{"formula": "Pb2Zr2N3F3", "sg": "Pmmm", "case": "P = 15 GPa", "xc": "PBEsol", "volume [Å³/atom]": 14}
{"formula": "Rb2CuNiF6", "sg": "Fm-3m", "xc": "PBE+U", "volume [Å³/atom]": 14}
{"formula": "LaLuO3", "sg": "P3m1", "case": "+0.8% uniaxial deformation along [0001]", "xc": "AM05", "volume [Å³/atom]": 14}
{"formula": "In2GeHfO7", "sg": "Cm", "xc": "PBE", "volume [Å³/atom]": 15}
{"formula": "WO2Cl", "sg": "P4/mmm", "xc": "PW91", "volume [Å³/atom]": 18}
{"formula": "In2GaAl2Sb5", "sg": "R3m", "xc": "PET-MAD-S 1.6 (machine-learned potential)", "volume [Å³/atom]": 32}
{"formula": "Mg4CGe", "sg": "P4/mmm", "xc": "PBE", "volume [Å³/atom]": 18}
{"formula": "PtSi", "sg": "Pm-3m", "xc": "r2SCAN", "volume [Å³/atom]": 14, "experimental value": "PtSi (Pnma): volume = 14.79 Å³/atom (diffraction)"}
{"formula": "MnFeSe2", "sg": "P-3m1", "case": "-0.8% uniaxial deformation along [0001]", "xc": "PBE", "volume [Å³/atom]": 17}
{"formula": "CsCl-type MgAu", "case": "-3% (111) biaxial strain", "xc": "EAM (force field)", "volume [Å³/atom]": 18, "experimental value": "unstrained MgAu (Pm-3m): volume = 17.48 Å³/atom (diffraction)"}
{"formula": "SrV2O4", "sg": "Cmc21", "xc": "PBE+U", "volume [Å³/atom]": 15}
{"formula": "La2Co3Cu3", "sg": "Pmmm", "case": "+1.2% (001) biaxial strain", "xc": "LDA", "volume [Å³/atom]": 15}